Calculated properties

## ZnGeN2 in P63/mmc
WC results
remark: doubtful
density of states within about 0.2 eV of the Fermi energy: 0.253 states/eV per atom

## MgCdSnS3 in P3m1, +1% biaxial strain in the (11-20) plane
PET-OMat-S (machine-learned potential) results
strain energy: 1.355 meV/atom
average in-plane stress (tensile positive): 1.052 GPa

## tetragonal scheelite BiVO₄, under biaxial strain of +2% in the (001) plane
r2SCAN results
average volume per atom: 12.9 Å³ per atom
expt.: unstrained BiVO4 (Pbcn): volume 13.46 Å³/atom (diffraction)

## ZrRh in Cmcm
LDA results
density of states within about 0.2 eV of the Fermi energy: 0.743 states/eV per atom
⟨vF⟩: 3.927 10⁵ m/s